orthorhombic Sr2Si: theory against experiment

Formation energy
- calculated, HSEsol: -0.425 eV/atom
- calculated, r2SCAN+rVV10: -0.48 eV/atom
- calculated, PBE: -0.371 eV/atom
- calculated, HSE06: -0.4 eV/atom
- calculated, the RPA on formation and cohesion (on r2SCAN's orbitals): -0.44 eV/atom
- calculated, the RPA on formation and cohesion (on PBEsol's orbitals): -0.42 eV/atom
- calculated, LAK: -0.372 eV/atom
- calculated, PBE+D3(BJ): -0.516 eV/atom
- calculated, r2SCAN: -0.463 eV/atom
- calculated, PET-OMAD-S (machine-learned potential): -0.399 eV/atom
- experiment: -119.1 kJ/mol, or -0.4115 eV/atom (formation enthalpy, powder, 298 K, Knudsen effusion mass spectrometry and weight loss)

Volume
- calculated, PET-OMAD-S (machine-learned potential): 31.93 Å³/atom
- calculated, PBEsol: 32.1 Å³/atom
- calculated, PBE+D3(BJ): 32.23 Å³/atom
- calculated, HSE06: 33.38 Å³/atom
- calculated, HSEsol: 32.33 Å³/atom
- calculated, PET-MAD-S 1.6 (machine-learned potential): 33.35 Å³/atom
- calculated, LAK: 33.56 Å³/atom
- calculated, PBE: 33.53 Å³/atom
- calculated, r2SCAN: 33.37 Å³/atom
- calculated, MACE-MPA-0 (machine-learned potential): 32.46 Å³/atom
- calculated, r2SCAN+rVV10: 32.89 Å³/atom
- experiment: 33.35 Å³/atom (diffraction)